First-principles data

## rhombohedral SrNiF6 (No. 166), under 8 GPa
PET-OMAD-S (machine-learned potential) results
remark: without LO-TO splitting
ω_max(Γ): 653 cm-1

## Ca4N2ClI (P-6m2), -3% uniaxial strain along [11-20]
r²SCAN results
remark: without LO-TO splitting
ω_max(Γ): 508 cm-1

## AlGa3Se4F4 (P3m1)
r²SCAN+D3(BJ) results
remark: without LO-TO splitting
ω_max(Γ): 813 cm-1

## Ga5P4Sb (Imm2), -0.5% biaxial strain in the (100) plane
HSE results
remark: without LO-TO splitting
ω_max(Γ): 389 cm-1

## cubic Sc4PSe3 (No. 221), -1% (111) biaxial strain
HSE03 results
remark: without LO-TO splitting
ω_max(Γ): 299 cm-1

## tetragonal MgCdHg2S4 (No. 121)
HISS results
remark: without LO-TO splitting
ω_max(Γ): 339 cm-1

## AlSb (aluminum antimonide), -1.5% (110) biaxial strain
r²SCAN results
remark: without LO-TO splitting
ω_max(Γ): 324 cm-1
experiment: unstrained AlSb (F-43m): highest zone-centre phonon 319 cm⁻¹ (infrared reststrahlen reflectivity)

## hexagonal LaCdSi (No. 194)
PET-OMat-S (machine-learned potential) results
remark: without LO-TO splitting
ω_max(Γ): 289 cm-1

## CsKCdO2 (C2/m)
MACE-MPA-0 (machine-learned potential) results
remark: without LO-TO splitting
ω_max(Γ): 395 cm-1

## tetragonal Mg2LaNbO6 (No. 87)
GGA-PBEsol results
remark: without LO-TO splitting
ω_max(Γ): 860 cm-1

## tetragonal Cd2GeSiBi4 (No. 82), under 3 GPa
r²SCAN results
remark: without LO-TO splitting
ω_max(Γ): 313 cm-1

## CdSbP (C2)
r²SCAN results
remark: without LO-TO splitting
ω_max(Γ): 419 cm-1

## tetragonal Tl2CdSnTe4 (No. 121)
PET-OMat-S (machine-learned potential) results
remark: without LO-TO splitting
ω_max(Γ): 171 cm-1

## cubic NbW (No. 227), uniaxial [001] strain of -2%
HSE results
remark: without LO-TO splitting
ω_max(Γ): 263 cm-1

## tetragonal Nb2TaRh (No. 123)
GGA-PBEsol results
remark: without LO-TO splitting
ω_max(Γ): 226 cm-1

## trigonal Ba2SrZn2 (No. 164)
GGA-PBEsol results
remark: without LO-TO splitting
ω_max(Γ): 119 cm-1

## tetragonal ordered ZnS0.5Te0.5 (No. 115)
PET-OMat-S (machine-learned potential) results
remark: without LO-TO splitting
ω_max(Γ): 247 cm-1

## rock-salt TiC (Fm-3m), -0.75% uniaxial strain along [001]
HSE03 results
remark: without LO-TO splitting
ω_max(Γ): 552 cm-1

## Ti3Pt4 (I4/mmm), on the lattice of Ti3Cu4
r²SCAN results
remark: without LO-TO splitting
ω_max(Γ): 335 cm-1

## orthorhombic SrHfO3 (strontium hafnate) (No. 63), +1% (001) biaxial strain
GGA-PBEsol results
remark: without LO-TO splitting
ω_max(Γ): 801 cm-1

## orthorhombic Ag2SiS2Te (No. 44)
r²SCAN results
remark: without LO-TO splitting
ω_max(Γ): 551 cm-1

## trigonal NaScSe2 (No. 164)
GGA-PBEsol results
remark: without LO-TO splitting
ω_max(Γ): 300 cm-1

## rhombohedral Lu6TeO12 (No. 148)
SevenNet-l3i5 (machine-learned potential) results
remark: without LO-TO splitting
ω_max(Γ): 690 cm-1

## tetragonal MoPt2Al (No. 123)
GGA-PBEsol results
remark: without LO-TO splitting
ω_max(Γ): 331 cm-1

## Cs3RbAu2P2 (Pm)
GGA-PBEsol results
remark: without LO-TO splitting
ω_max(Γ): 303 cm-1

## trigonal Mg3ZnSn2O8 (No. 164)
PET-OMat-S+D3(BJ) (machine-learned potential) results
remark: without LO-TO splitting
ω_max(Γ): 715 cm-1

## monoclinic Tl2HSBr (No. 11), uniaxial [100] strain of -2%
GGA-PBEsol results
remark: without LO-TO splitting
ω_max(Γ): 2482 cm-1

## tetragonal Li2TlGaTe4 (No. 82), uniaxial [001] strain of +1%
r²SCAN results
remark: without LO-TO splitting
ω_max(Γ): 330 cm-1

## beta-Sn (I41/amd), +1% uniaxial strain along [001], other dimensions held
r²SCAN results
remark: without LO-TO splitting
ω_max(Γ): 125 cm-1
experiment: unstrained Sn (beta-Sn, body-centred tetragonal, I41/amd): highest zone-centre phonon 125.1 cm⁻¹ (300 K, Raman scattering)

## hexagonal Mn3N (No. 182)
PET-OMat-S (machine-learned potential) results
remark: not the ground state; without LO-TO splitting
ω_max(Γ): 576 cm-1

## AuFe2Zn (P4/mmm)
GGA-PBEsol results
remark: without LO-TO splitting
ω_max(Γ): 252 cm-1

## rhombohedral MgI2 (magnesium iodide) (No. 166)
PBEsol+D3(BJ) results
remark: without LO-TO splitting
ω_max(Γ): 277 cm-1